{"compound": "ScSn", "space_group": "Cmcm", "method": "PBEsol", "remark": "without LO-TO splitting", "ω_max(Γ) [cm^-1]": 231}
{"compound": "TiOsCoGa", "space_group": "F4̄3m", "method": "LDA", "remark": "without LO-TO splitting", "ω_max(Γ) [cm^-1]": 265}
{"compound": "CsLiMnTe2", "space_group": "I-4m2", "system": "+1.6% biaxial strain in the (001) plane, other dimensions held", "method": "HSE06", "remark": "not the ground state; without LO-TO splitting", "ω_max(Γ) [cm^-1]": 293}
{"compound": "Bi2Br4ICl", "space_group": "Cm", "method": "r2SCAN+D3(BJ)", "remark": "without LO-TO splitting", "ω_max(Γ) [cm^-1]": 203}
{"compound": "TaNi", "space_group": "P4/nmm", "method": "HISS", "remark": "without LO-TO splitting", "ω_max(Γ) [cm^-1]": 242}
{"compound": "LiSc₂TaO₆", "space_group": "R3", "system": "+1.5% equibiaxial strain in (0001)", "method": "MACE-MPA-0 (machine-learned potential)", "remark": "without LO-TO splitting", "ω_max(Γ) [cm^-1]": 717}
{"compound": "MgNbNi₂", "space_group": "P4/mmm", "method": "AM05", "remark": "without LO-TO splitting", "ω_max(Γ) [cm^-1]": 289}
{"compound": "double perovskite Ba₂ZnMoO₆", "method": "PBEsol", "remark": "without LO-TO splitting", "ω_max(Γ) [cm^-1]": 777, "experiment": "highest zone-centre phonon = 785 cm⁻¹ (powder, Raman)"}